1. Ho4OsZn3 (space group Im-3m, #229), compare: mixture: RPBE (remark: 4f levels left out) volume calculated with the RPBE functional 22.01 Å3/atom, formation energy computed using the RPBE functional -0.310 eV per atom
2. ZnAu2RhO4 (space group P2/m, #10), compare: mixture: RPBE volume calculated with the RPBE functional 13.34 Å3/atom, formation energy computed using the RPBE functional -0.533 eV per atom
3. RhIr3S6 (space group R3, #146), compare: mixture: RPBE volume calculated with the RPBE functional 16.92 Å3/atom, formation energy computed using the RPBE functional -0.299 eV per atom
4. K4Ta3NbO12 (space group R-3m, #166), compare: mixture: RPBE volume calculated with the RPBE functional 15.56 Å3/atom, formation energy computed using the RPBE functional -2.438 eV per atom
5. rocksalt-derived Mg2NbN3 (space group C2/m, #12), compare: structure: RPBE volume calculated with the RPBE functional 10.81 Å3/atom, formation energy computed using the RPBE functional -0.833 eV per atom
6. LiLaO2 (space group P21/c, #14), compare: mixture: RPBE volume calculated with the RPBE functional 13.72 Å3/atom, formation energy computed using the RPBE functional -2.655 eV per atom
7. HP-Bi2O3 (space group P31c, #159), compare: structure: RPBE volume calculated with the RPBE functional 19.31 Å3/atom, formation energy computed using the RPBE functional -1.019 eV per atom; vs observed: Bi2O3 (P-421c): volume 16.91 Å³/atom (diffraction); Bi2O3 (P21/c): formation enthalpy -573.9 kJ/mol
8. Na3ThCl7 (space group P63mc, #186), compare: mixture: RPBE volume calculated with the RPBE functional 29.65 Å3/atom, formation energy computed using the RPBE functional -1.926 eV per atom
9. OsO2 (space group I4/m, #87), compare: structure: RPBE volume calculated with the RPBE functional 11.98 Å3/atom, formation energy computed using the RPBE functional -0.651 eV per atom; vs observed: OsO2 (P42/mnm): volume 10.75 Å³/atom (diffraction), formation enthalpy -70.4 kcal/mol (298 K)
10. ZnPdF6 (space group R-3, #148), compare: mixture: RPBE volume calculated with the RPBE functional 14.06 Å3/atom, formation energy computed using the RPBE functional -1.587 eV per atom; vs observed: volume 12.10 Å³/atom (diffraction)
11. CsRbAu2 (space group C2/c), compare: mixture: RPBE volume calculated with the RPBE functional 44.99 Å3/atom, formation energy computed using the RPBE functional -0.342 eV per atom
12. NaC6 (space group P63/mmc), compare: mixture: RPBE volume calculated with the RPBE functional 11.12 Å3/atom, formation energy computed using the RPBE functional 0.062 eV per atom
13. Ti2Ta3Si3 (space group P63/mcm, #193), compare: mixture: RPBE volume calculated with the RPBE functional 15.82 Å3/atom, formation energy computed using the RPBE functional -0.619 eV per atom, maximum atomic moment m_max at the RPBE level 0.00 μB
14. PdAuSn8 (space group C222, #21), compare: mixture: RPBE volume calculated with the RPBE functional 26.44 Å3/atom, formation energy computed using the RPBE functional -0.120 eV per atom
15. Sn9Si16O30S20 (space group C2, #5), compare: mixture: RPBE volume calculated with the RPBE functional 22.90 Å3/atom, formation energy computed using the RPBE functional -1.702 eV per atom
16. WNiP (space group P-62m), compare: mixture: RPBE volume calculated with the RPBE functional 12.64 Å3/atom, formation energy computed using the RPBE functional -0.308 eV per atom
17. CrO2F2 (space group Fdd2, #43), compare: mixture: RPBE volume calculated with the RPBE functional 26.69 Å3/atom, formation energy computed using the RPBE functional -1.972 eV per atom; vs observed: CrO2F2 (P21/c): volume 12.49 Å³/atom (153 K, diffraction)
18. palmierite-type Ba3Nb2O8, compare: mixture: RPBE volume calculated with the RPBE functional 18.71 Å3/atom, formation energy computed using the RPBE functional -2.794 eV per atom; vs observed: volume 17.29 Å³/atom (diffraction)
19. KAu3Se2 (space group P-3m1, #164), compare: mixture: RPBE volume calculated with the RPBE functional 35.86 Å3/atom, formation energy computed using the RPBE functional -0.489 eV per atom
20. Cs2CuVS4 (space group Fddd, #70), compare: mixture: RPBE volume calculated with the RPBE functional 33.72 Å3/atom, formation energy computed using the RPBE functional -1.049 eV per atom
21. Mo2Te3Se (space group R3m), compare: mixture: RPBE volume calculated with the RPBE functional 33.95 Å3/atom, formation energy computed using the RPBE functional -0.348 eV per atom
22. CrO3 (space group Ama2, #40), compare: mixture: RPBE volume calculated with the RPBE functional 22.42 Å3/atom, formation energy computed using the RPBE functional -1.608 eV per atom; vs observed: volume 14.71 Å³/atom (diffraction), formation enthalpy -578 kJ/mol (298 K)
23. rhombohedral perovskite LaGaO3, compare: mixture: RPBE volume calculated with the RPBE functional 12.51 Å3/atom, formation energy computed using the RPBE functional -2.457 eV per atom; vs observed: volume 11.91 Å³/atom (diffraction)
24. MnP-type NiSi (space group Pnma), compare: elements: RPBE volume calculated with the RPBE functional 12.47 Å3/atom, formation energy computed using the RPBE functional -0.464 eV per atom; vs observed: volume 12.10 Å³/atom (diffraction), formation enthalpy -86.3 kJ/mol, or -0.447 eV/atom